DFT results

HSE06@PBE gives a sheet of Hf2ZrS3Se3 (Cm) (2 layers) a calculated direct gap E_g,dir of 1.641 eV.

HSE06@PBE gives a 2D sheet of S₃Sb₄Te₃ (Cm) (number of layers: 2) a calculated direct gap E_g,dir of 0.605 eV.

hybrid DFT (HSE06) gives O₂Sn (P4₂/nmc) a calculated direct gap E_g,dir of 2.334 eV. In experiments on O2Sn (rutile, P42/mnm), the band gap is 3.54 eV (298 K, direct).

hybrid DFT (HSE06) predicts that As₂Ga₃P (Imm2) has a calculated direct gap E_g,dir of 1.526 eV.

DFT (PBEsol) gives alpha-CaF₂ (111) (film 6.3 angstroms in thickness) a calculated direct gap E_g,dir of 6.901 eV. In the lab, bulk CaF2 (Fm-3m) shows a smallest direct gap of 12.1 eV (far-UV reflectance).

PBE0@PBE predicts that AlGa₄P₅ (100) (Imm2) (film 3.9 angstroms in thickness) has a calculated direct gap E_g,dir of 3.401 eV.

DFT (PBEsol) gives the (110) surface of rock-salt ZnO (Fm-3m) (6.1 Å film) (remark: doubtful: the gap is so narrow that the bands may be crossed or inverted) a calculated direct gap E_g,dir of 0.055 eV. When bulk ZnO (wurtzite, P63mc) is measured, the band gap is 3.37 eV (bulk).

PBE0@PBE predicts that As₂Se₃ (C2/m) has a calculated direct gap E_g,dir of 1.653 eV. In experiments on As2Se3 (phase not stated), the smallest direct gap is 2.2 eV (single crystal, optical absorption and photoconduction).